Hg4SSe3 (Pmmm, #47) by DFT-PBEsol (remark: doubtful) → density of states within about 0.2 eV of the Fermi level 0.448 states/eV per atom
Tl2MgS4 (R-3m, #166), same cell size and shape as MgTl2Se4 by r2SCAN+D3(BJ) → lowest optical phonon at the zone centre (negative if imaginary) 19.02 cm⁻¹
Sb2S2Se (R-3m, #166), under an applied pressure of 3 GPa by DFT (LDA) (remark: without LO-TO splitting) → highest zone-center phonon frequency 289 cm-1
Pt (I4/mmm, #139) by TPSS → density of states within about 0.2 eV of the Fermi level 1.145 states/eV per atom, mean Fermi velocity 6.414 10⁵ m/s
Pb5GeSe6 (C2/m, #12) by mBEEF (remark: doubtful: it includes the strain energy of another functional's geometry) → formation energy -0.44 eV/atom
BiInSe2 (R3m, #160) by PBE0 → theoretical smallest direct gap 1.355 eV
r-BN (R3m), +1.5% biaxial strain in the (0001) plane, other dimensions held by DD-RSH-CAM → theoretical band gap 6.33 eV; vs experiment: unstrained BN (3-layer polytype, R3m): optical gap = 5.95 eV (8 K, micro-photoluminescence)
Al3Ga3InSb7 (R3m, #160) by DFT-r2SCAN (remark: doubtful: the gap is so narrow that the bands may be inverted) → mean electron effective mass 0.04 m_e
PbCdTeO6 (P312, #149) by DFT-HSE06 → theoretical band gap 2.28 eV
NbRb2SeBr4Cl (I4mm, #107) by DD-RSH-CAM → theoretical band gap 3.30 eV
NiIrFeNb (P2/m, #10) by DFT-PBEsol → net magnetic moment 0.40 μB/atom
PtFe (P4/mmm, #123), same cell size and shape as TaPt by r2SCAN-L → density of states within about 0.2 eV of the Fermi level 0.771 states/eV per atom, mean Fermi velocity 4.643 10⁵ m/s, spin polarisation near the Fermi level -52.46 %, largest spin moment on one atom 3.216 μB; vs experiment: PtFe (P4/mmm): ordered moment = 2.8 μB (for Fe, by neutron diffraction, on a bulk sample)
Ag2CuSnS4 (Fmm2) by DFT-PBEsol → transverse speed of sound in a polycrystal 1.859 km/s, elastic Debye temperature 225.2 K
LiHBrI (Pm) by DFT-r2SCAN → mean electron effective mass 0.37 m_e
Ga3PAs2 (P3m1, #156), +0.5% [0001] uniaxial strain by DFT-PBEsol → theoretical band gap 0.72 eV
Al3Fe2Mn (P4/mmm, #123), under an applied pressure of 12 GPa by rev-vdW-DF2 → theoretical band gap 0.00 eV
GaCoMn (I4mm, #107) by DFT-r2SCAN → formation energy -0.28 eV/atom
AuRu2Y3 (P4/mmm, #123) by DFT-r2SCAN (remark: doubtful) → Drude plasma energy (in the basal plane) 3.854 eV, resistivity times mean free path, ρλ (mean over directions) 13.97 10⁻¹⁶ Ω m², resistivity times mean free path, ρλ (in the basal plane) 21.00 10⁻¹⁶ Ω m²
Ni3ZnY2 (R-3m, #166) by DFT-PBEsol → lattice constant a 5.175 Å, lattice constant c 12.07 Å, density 7.462 g/cm³, mean distance to the nearest neighbour 2.645 Å
NaLiSe2 (P-6m2) by BEEF-vdW → formation energy -0.86 eV/atom
Au2S (Pn-3m, #224), -0.8% [111] uniaxial strain by DFT-r2SCAN → energy relative to the unstrained cell 0.088 meV/atom, uniaxial stress, positive in tension -0.141 GPa
InFe2Ge (Fm-3m, #225) by SevenNet-0 (machine-learned potential) (remark: not the ground state) → formation energy 0.16 eV/atom
Li3NbO4 (I4/mmm), +1.5% biaxial strain in the (110) plane by TM → volume 9.0 Å³/atom; vs experiment: unstrained Li3NbO4 (C2/m): volume = 9.39 Å³/atom (20 K, diffraction)
FeB (Cmcm), +6.75% shear strain between [100] and [001] by DFT-HSE06 (remark: doubtful: the cells may be in different spin or electronic states, so their differences needn't come from the stated change) → net magnetic moment 1.39 μB/atom; vs experiment: unstrained FeB (FeB type, Pnma): saturation moment per atom = 0.56 μB (bulk magnetic measurements)
AgBaF6 (R-3m, #166) by DFT-PBEsol → formation energy -2.04 eV/atom
MgCaBa (I4mm, #107) by DFT-PBEsol → formation energy -0.04 eV/atom
Ga4InAsN3Sb (Cm, #8) by DFT-PBEsol → volume 16.7 Å³/atom
Ga2HgSe2 (R-3m, #166) by DFT-PBEsol (remark: doubtful: it relaxed to a cell whose proportions differ from the given one's by over 8%) → bulk modulus 21 GPa
Al3RuNb2 (P63/mmc, #194) by DFT-r2SCAN → phonon-limited resistivity at 300 K 46.6 μΩ cm
SnZn2Te3Se (Cm, #8) by DFT-HSE06 → volume 30.9 Å³/atom
VNbC (Cmmm, #65) by r2SCAN+SOC → density of states within about 0.2 eV of the Fermi level 0.594 states/eV per atom
TiZnO3 (Cmc21, #36), under uniaxial strain of +3% in the [010] direction, other dimensions fixed by DFT-r2SCAN → mean distance to the nearest neighbour 1.896 Å, shortest distance from O to its first shell of neighbours 1.848 Å, longest distance from O to its first shell of neighbours 2.203 Å